A (11-20) film of In2PAs (about 10 Å thick ({110} on the underlying cubic axes), with Sb for the outermost In) was studied in GGA-PBEsol, where its electronic density of states near the Fermi level (within about 0.2 eV) equals 0.680 states/eV per atom.
A neutral B interstitial in HfTiN2 [P-6m2] (36-atom cell, from the pure elements) was studied in GGA-PBEsol, where its energy of formation equals 4.43 eV.
Within r²SCAN, ordered Mg$_{0.5}$Cd$_{0.5}$Se(110) [I$\bar{4}$2d] (10.6 Å film) is found to have an electron affinity of 3.80 eV.
Within CHGNet 0.3.0 (machine-learned potential), the (010) surface of WMo2 [Fmmm] (11.1 Å film) is found to have a surface formation energy of 2.05 J m-2.
Within HSE06@PBE, chalcopyrite ZnGeP2 [I-42d] is found to have a calculated largest energy gap near the Fermi level of 1.873 eV and a calculated energy of the lowest unoccupied state relative to the highest occupied state of 1.873 eV. Measurements on it find a band gap of 2.2 eV (chalcopyrite, 298 K).
Within DFT-LDA, a Sn-on-B substitution in a sheet of BN (1 in 16) (remark: doubtful) is found to have a VBM depth below vacuum of 5.58 eV.
Within GGA-PBE, an In-on-Si substitution in ordered Ge$_{1.5}$Si$_{1.5}$N$_4$ [P$\bar{6}$] (1 in 6) (remark: doubtful) is found to have a substitutional energy of 5.17 eV.
TeSe(100) [C2] (22.3 Å film) was studied in GGA-PBE, where its surface formation energy equals 0.40 J m-2.
Within r²SCAN, NaCu$_4$Sb$_2$(11$\bar{2}$0) [R$\bar{3}$m] (4.3 Å film) (remark: doubtful: it includes the strain energy of another functional's geometry) is found to have a surface formation energy of 0.76 J m-2.
Within GGA-PBE, InGa$_2$P$_2$As(100) [Imm2] (6.1 Å film) is found to have a calculated direct gap E$_g$,dir of 0.979 eV.
A neutral Ca-on-Sb antisite defect (site 1 of 3) in Ca$_2$AuAgSb$_4$ [P$\bar{4}$m2] (32-atom cell, from the pure elements) was studied in PW91 (remark: doubtful: it includes the strain energy of another functional's geometry), where its energy of formation equals -0.38 eV.
VMoW$_2$O$_{10}$ [Cm] was studied in SCAN, where its magnetic moment equals 0.18 μ_B/atom.
Within r²SCAN, orthorhombic PbF$_2$(010) (9.6 Å film) is found to have a surface formation energy of 0.39 J m-2.
Ge(0001) [P6$_3$/mmc] (5.0 Å film) was studied in GGA-PBEsol, where its WF equals 4.25 eV. Measurements on Ge (Fd-3m) find a work function of 4.4 eV (300 K).
An As-on-Se substitution in HfZr$_2$S$_5$Se [P3m1] (1 in 4) was studied in PBE+D3(BJ) (remark: doubtful: the moment doesn't fit the electron count, so bands are partly filled on this k-mesh), where its calculated energy of the lowest unoccupied state relative to the highest occupied state equals 0.000 eV.
Within PBE+D3(BJ), a sheet of Ga2TeSe [P3m1] (4 layers) is found to have a calculated E$_g$ of 0.68 eV. Measurements on GaTe0.5Se0.5 (alloy, monoclinic, C2/m) find a band gap of 1.8 eV (nanostructure, photoluminescence).
Within r²SCAN, LiMoC$_2$ [R$\bar{3}$m] is found to have a calculated E$_g$ of 0.00 eV.
Within MACE-MPA-0 (machine-learned potential), a sheet of Ge2Bi2InGaSe8 is found to have an E$_f$ of -0.36 eV per atom.
The (110) surface of zinc-blende GaN [F-43m] (8.0 Å film) was studied in r²SCAN, where its electron affinity equals 4.22 eV. In the lab, GaN (P63mc) shows an electron affinity of 4.1 eV (n-type).
HfZr$_4$C$_2$N$_3$ [Cm] was studied in GGA-PBE, where its a-axis length equals 5.675 Å, its b equals 3.277 Å and its cell length c equals 13.51 Å.
ordered GaTe$_{0.25}$Se$_{0.75}$ [P3m1] was studied in PBE+D3 (remark: doubtful: it includes the strain energy of another functional's geometry), where its E$_f$ equals -0.54 eV per atom.
ZrNiAl-type YPdAl was studied in GGA-PBE, where its a-axis length equals 7.171 Å, its cell length c equals 4.061 Å, its volumetric mass density equals 6.123 g cm⁻³, its mean distance to the closest neighbouring atom equals 2.787 Å and its average distance between Pd and its 9 nearest neighbours equals 2.858 Å. Measurements on YPdAl (P-62m) find a = 7.22, c = 3.943 Å (300 K, X-ray powder diffraction).
Within MACE-MPA-0 (machine-learned potential), Rb$_2$KCrF$_6$ [Fm$\bar{3}$m] is found to have a highest zone-center phonon frequency of the computed cell of 502.8 cm^-1.
Within GGA-PBEsol, Hf2TiVO8 [P2/m] (remark: doubtful) is found to have an electronic density of states near the Fermi level (within about 0.4 eV) of 0.232 states/eV per atom and a spin polarization around the Fermi energy of 97.37 %.